DFT results

Q: What does r2SCAN+D3(BJ) give for FeAs2O (Pmc21) (-2.4% uniaxial strain along [100])?
A: The volume is 19 Å³/atom.

Task: estimate the r2SCAN meta-GGA result for Ni3N (P6322) (+2.4% biaxial strain in the (10-10) plane, other dimensions held).
Answer: lowest optical phonon at the zone centre (negative if imaginary) 132.2 cm⁻¹

Task: estimate the r2SCAN meta-GGA result for MgSbS2Cl (C2/m).
Answer: formation energy -1.2 eV/atom

Task: estimate the DFT (PBEsol) result for PbSi2CGe2 (Imm2) (on the lattice of SnSi2CGe2).
Answer: lowest optical phonon at the zone centre (negative if imaginary) 35.36 cm⁻¹

Q: What does SCAN give for Cu2SnTe3 (Imm2) (at 1.5 GPa)?
A: The density of states within about 0.2 eV of the Fermi level is 0.097 states/eV per atom.

Q: What does HSEsol+SOC give for IrPdCuGa (F-43m) (+2% biaxial strain in the (001) plane)?
A: The volume is 13 Å³/atom.

Task: estimate the B3PW91 result for MgPbP2O8 (C2/m).
Answer: computed band gap 3.0 eV

Task: estimate the CHGNet 0.3.0 (machine-learned potential) result for ScGaO3 (P63/mmc) (remark: without LO-TO splitting).
Answer: highest zone-center phonon frequency 653 cm-1

Task: estimate the PET-OMAD-S (machine-learned potential) result for InGa3S4 (Pm).
Answer: formation energy -0.6 eV/atom

Task: estimate the rVV10 result for Ti2TeSe5 (Pm).
Answer: bulk modulus 31 GPa

Q: What does DFT (PBEsol) give for CaRuNiSi2 (I-4m2)?
A: The phonon-limited resistivity at 300 K is 13 μΩ cm.

Q: What does HSE12 give for Cs2CaGeCl6 (Fm-3m)?
A: The computed smallest direct gap is 5.058 eV and the hole mass (harmonic mean over directions) is 1.116 m_e.

Q: What does r2SCAN meta-GGA give for zirconium monosulfide (ZrS) (I41md)?
A: The volume is 18 Å³/atom.
In experiments on ZrS (P4/nmm), the volume is 19.88 Å³/atom (diffraction).

Task: estimate the HSE06 hybrid DFT result for YPdCdGe2 (I-4m2).
Answer: elastic constant C33 162.0 GPa, elastic constant C44 54.44 GPa, Poisson's ratio (Hill average) 0.297, longitudinal speed of sound in a polycrystal 4.539 km/s, transverse speed of sound in a polycrystal 2.438 km/s and elastic Debye temperature 301.5 K

Q: What does r2SCAN meta-GGA give for L21 Co2MnGa (+2% biaxial strain in the (111) plane)?
A: The net magnetic moment is 1.1 μB/atom.
Experimentally, unstrained Co2MnGa (Fm-3m) has a saturation moment per atom of 1.035 μB (5 K, magnetometry).

Task: estimate the r2SCAN meta-GGA result for Ta2V2C3 (R3m).
Answer: volume 11 Å³/atom